Calculated properties

DFT-LDA run on PtNi15 in P-6m2 finished: magnetic moment = 0.54 μ_B/atom
r²SCAN+D3(BJ) run on C14H16Cl2N2O6 in P-1, triclinic finished: maximum distance from C to its first-shell neighbors = 1.515 Å
hybrid DFT (HSE06) run on Ti4TaCrB4 in P3m1 (remark: doubtful) finished: formation energy = -0.18 eV per atom
PET-OMAD-S (machine-learned potential) run on Ti7Mo intermetallic in P4/mmm, tetragonal finished: compression modulus = 107 GPa
DFT (r2SCAN) run on barium titanium oxide (BaTiO3) in Amm2, orthorhombic finished: cell volume per atom = 13.0 Å³/atom [experiment: volume 12.87 Å³/atom (diffraction)]
DFT (PBEsol) run on GdHO2 in P2_1/m, monoclinic finished: magnetic moment = 1.75 μ_B/atom
BLYP run on NbAg4 intermetallic in C2/m, monoclinic finished: electronic density of states near the Fermi level (within about 0.4 eV) = 0.814 states/eV per atom
DFT (PBEsol) run on LuYH2O2S2 in Pm, monoclinic, -1.2% equibiaxial strain in (001) finished: cell volume per atom = 14.4 Å³/atom